Calculated properties

We ran PBEsol on beta-quartz silicon(IV) oxide ((11-20) biaxial strain, ε = +3%) and found that its electron effective mass is 0.52 electron masses. Experiment gives SiO2 (amorphous) an electron mass of 0.5 m_e (film, tunnelling effective mass, thermally grown thin oxide, Fowler-Nordheim tunnelling).
We ran PBE+D3(BJ) on HgBa2B2O6 (space group #166) (under 2.5 GPa) and found that its calculated band gap is 1.66 eV.
We ran rev-vdW-DF2 on a sheet of ordered Sn0.5Ge0.5Se (under an in-plane biaxial strain of +3.6%) and found that its mean distance to the nearest neighbour is 2.618 Å, its height between the outermost atoms is 8.305 Å and its shortest distance from Sn to its first shell of neighbours is 2.736 Å.
We ran PET-OMat-S (machine-learned potential) on GaCaLi (space group #187) ((0001) biaxial strain, ε = -2.4%) and found that its volume is 23.1 Å³ per atom.
When CoMo2S4 (space group #12) ((010) biaxial strain, ε = -1.5%) is calculated with GFN1-xTB (tight binding), the density of states within about 0.2 eV of the Fermi level is 0.750 states/eV per atom, the energy relative to the unstrained cell is 4.921 meV/atom and the mean in-plane stress, positive in tension is -3.297 GPa.
When ordered GaTe0.5Se0.5 (space group #160) is calculated with r2SCAN+rVV10 (remark: without LO-TO splitting), the highest zone-center phonon is 295 cm⁻¹.
When LiMnO2 (lithium manganese dioxide) (space group #2) ((001) biaxial strain, ε = -4.5%) is calculated with PBE+U, the magnetic moment is 0.00 μB per atom.
We ran PBE0 on NbGa2SbO8 (space group #8) (constrained to the Al2NbSbO8 lattice) and found that its calculated smallest direct gap is 5.931 eV.
When AuIn3 (space group C2/m) (-2.25% biaxial strain in the (001) plane) is calculated with r2SCAN, the density of states within about 0.2 eV of the Fermi level is 0.357 states/eV per atom.
When a sheet of TiSe2 is calculated with PBE, the lattice constant a is 3.538 Å, the mean distance to the nearest neighbour is 2.565 Å and the height between the outermost atoms is 3.102 Å.
We ran PBE on a sheet of CaH4ZnO4 (-0.5% biaxial strain in its plane) and found that its ionization energy is 4.35 eV.
When RbBr (space group Pm-3m) (+6.75% shear strain between [001] and [110]) is calculated with PBEsol, the energy relative to the unstrained cell is 3.612 meV/atom and the shear stress is 0.515 GPa.
We ran optB88-vdW on HfCl4 (hafnium(IV) chloride) (space group #15) and found that its volume is 26.3 Å³ per atom. When HfCl4 (P2/c) is measured, the volume is 27.35 Å³/atom (diffraction).
When diamond-cubic Ge (space group Fd-3m) is calculated with LDA, the density of states within about 0.2 eV of the Fermi level is 0.027 states/eV per atom.
When GaInSSe (space group #160) ((0001) plane strained biaxially by +1.6%, remaining dimensions unchanged) is calculated with PBE+D3(BJ), the mean distance to the nearest neighbour is 2.524 Å, the shortest distance from S to its first shell of neighbours is 2.538 Å and the longest distance from S to its first shell of neighbours is 2.538 Å.
We ran ADP (force field) on TaCu (space group C2/m) (-1% uniaxial strain along [100]) (remark: doubtful: it relaxed to a cell whose proportions differ from the given one's by over 8%) and found that its energy relative to the unstrained cell is 0.382 meV/atom and its uniaxial stress, positive in tension is -0.355 GPa.